Calculated properties

crystal, space group, case, functional, remark, result, expt.
monoclinic GeN2OSi, "Cm, No. 8", "neutral silicon vacancy (V(Si)), under -2.25% of biaxial strain in the (100) plane (on the ordered crystal's own axes), 30-atom cell", PBEsol, -, average displacement of first-nearest-neighbor atoms away from the defect site -0.061 Å; largest atomic shift in the host crystal 0.500 Å, -
FNSr2, -, "slab cut parallel to the (11-20) plane, about 8 Å thick ({110} on the underlying cubic axes)", HSE06, -, ionization potential (IP) 2.8 eV, -
β-GaSe, "P63/mmc, No. 194", "2D form, 3 layers", PBE+D3(BJ), -, ionization potential (IP) 5.3 eV, GaSe (P-6m2): ionisation energy 5.4 eV (ultraviolet photoemission in ultrahigh vacuum)
Sc2AlN3, I4/mmm, "(001) surface, 6.5 Å film", LDA, -, ionization potential (IP) 3.4 eV, -
TlSe-type InTe2Tl(101) surface, -, 8.1 Å film, PW91, -, electron affinity χ 3.8 eV, -
In3Ni2, -, "slab cut parallel to the (0001) plane, about 10 Å thick, with Al for the outermost In", LDA, -, avg. NN distance r_NN 2.487 Å; thickness between the outermost atoms 8.325 Å; nearest-neighbour distance from a substitution site to the rest of the slab 2.361 Å, -
tetragonal NaSn5, "P-421m, No. 113", "substitutional aluminum impurity at the tin site (Al(Sn)) (9-fold site), 1 in 20", r2SCAN, -, a 6.275 Å; c 9.067 Å; ⟨d⟩ from the doped site to its 9 NNs 3.280 Å; relative change in mean atomic volume -1.012 %, -
ScGa2AlO6, R3, "neutral Ga vacancy (site 2 of 2), 40-atom cell", PBE, -, cell spin magnetic moment 3 μ_B; maximum spin magnetic moment on a single atom 0.428 μ_B, -
monoclinic MoTa3W4, "Pm, No. 6", -, PET-OMat-S (machine-learned potential), -, modulus of rigidity (Hill average) 92.79 GPa; Young's modulus E in the Hill approximation 246.5 GPa; highest Γ-point phonon frequency of the simulation cell 233.3 cm^-1; formation energy referenced to the Ama2 phases of WMo and WTa -5.713 meV atom⁻¹; Hill-averaged Poisson ratio 0.328; longitudinal sound speed in the polycrystalline material 4.673 km/s, -
trigonal ordered Ge0.2Si0.8C, "P3m1, No. 156", "neutral carbon vacancy (V(C)) (site 1 of 5), 40-atom cell, from the pure elements", PET-OMAD-S (machine-learned potential), -, defect formation energy 3.4 eV, -
tetragonal Mo3N4Ta3, "P4mm, No. 99", "substitutional oxygen impurity at the nitrogen site (O(N)) (site 4 of 4), 25% O", r2SCAN, -, DOS within ~0.4 eV of E_F 0.309 states/eV per atom, -
cubic NiSi2, "Fm-3m, No. 225", "neutral nickel vacancy (V(Ni)), 24-atom cell", LDA, -, average displacement of first-nearest-neighbor atoms away from the defect site -0.091 Å; largest atomic shift in the host crystal 0.091 Å, -
tetragonal LuO8V2Y, "I-4, No. 82", -, SevenNet-l3i5 (machine-learned potential), -, modulus of rigidity (Hill average) 55.63 GPa; Young's modulus E in the Hill approximation 148.5 GPa; highest Γ-point phonon frequency of the simulation cell 801.9 cm^-1; formation energy referenced to the I41/a phases of YVO4 and LuVO4 2.211 meV atom⁻¹; Hill-averaged Poisson ratio 0.334; longitudinal sound speed in the polycrystalline material 6.245 km/s, -
alpha-Sn, "Fd-3m, No. 227", -, rVV10, doubtful, DOS within ~0.2 eV of E_F 0.099 states/eV per atom, -
Al2BAs3, P3m1, "neutral As-on-Al antisite (site 1 of 2), 24-atom cell, from the pure elements", revPBE, doubtful: it includes the strain energy of another functional's geometry, defect formation energy 2.2 eV, -
monoclinic ordered Sb2S1.5Te1.5, "Cm, No. 8", "2D form, 1 layer", vdW-DF-C09, doubtful: it includes the strain energy of another functional's geometry, formation energy per atom -0.1 eV/atom, -
monoclinic GeHfN8Si3Sn, "Pm, No. 6", -, PBE, -, average volume per atom 13 Å^3/atom, -
triclinic GeMoSi5W2, "P1, No. 1", -, PET-MAD-S 1.6 (machine-learned potential), -, bulk modulus 193 GPa, -
rhombohedral Al3O6Ti, "R3, No. 146", -, RPBE, doubtful: it includes the strain energy of another functional's geometry, formation energy per atom -2.6 eV/atom, -
monoclinic ordered Hf0.5Ti0.5S2(010) surface, "Pc, No. 7", 18.6 Å film, PBE, -, ionization potential (IP) 6.0 eV, -
HfSn2S6, C2/m, "sheet, 1 layer", HSE06@PBE, -, calculated direct band gap 2.418 eV, -
cubic ordered Sn0.25Ge0.75Se, "Pm-3m, No. 221", -, MACE-MPA-0 (machine-learned potential), -, average volume per atom 24 Å^3/atom, -
C49 Si2Ti(001) surface, -, 7.1 Å film, PBEsol, -, DOS within ~0.2 eV of E_F 0.455 states/eV per atom, -
rhombohedral N2RuZr(11-20) surface, "R-3m, No. 166", 8.2 Å film, PBEsol, -, work function 4.0 eV, -
Ta2NbGe4Si2, -, "(001) film, about 13 Å thick (on the ordered crystal's own axes), with C for the outermost Ge", PBEsol, -, avg. NN distance r_NN 2.156 Å; thickness between the outermost atoms 10.43 Å; nearest-neighbour distance from a substitution site to the rest of the slab 2.016 Å, -
orthorhombic Si6TaW2, "Fmmm, No. 69", "neutral silicon-on-tungsten antisite defect (Si(W)), 27-atom cell", PBE, -, average displacement of first-nearest-neighbor atoms away from the defect site 0.046 Å; largest atomic shift in the host crystal 0.224 Å, -
corundum-type In2O3, "R-3c, No. 167", "substitutional germanium impurity at the indium site (Ge(In)), 1 in 12", PET-OMat-S (machine-learned potential), -, substitution energy E_sub 0.8 eV, -
tetragonal O3W, "P4/mmm, No. 123", "neutral tungsten vacancy (V(W)), under -1% of biaxial strain in the (001) plane, 32-atom cell", PBE, "doubtful: the moment doesn't fit the electron count, so bands are partly filled on this k-mesh", cell spin magnetic moment 5.809 μ_B; maximum spin magnetic moment on a single atom 1.141 μ_B, -
trigonal GaInNSb(11-20) surface, "P3m1, No. 156", 3.9 Å film, PBEsol, -, surface energy σ 0.2 J m-2, -
MoS4Se2W2, -, "substitutional iron impurity at the tungsten site (Fe(W)) (next to 6 S) in a sheet, 16.7% Fe", PBEsol, -, work function 4.7 eV, -
C11b Si2W(001) surface, -, 7.8 Å film, PBE, -, DOS within ~0.2 eV of E_F 0.606 states/eV per atom, -
B1 CaSe(001) surface, -, 14.7 Å film, PET-MAD-S 1.6 (machine-learned potential), -, surface energy σ 0.4 J m-2, -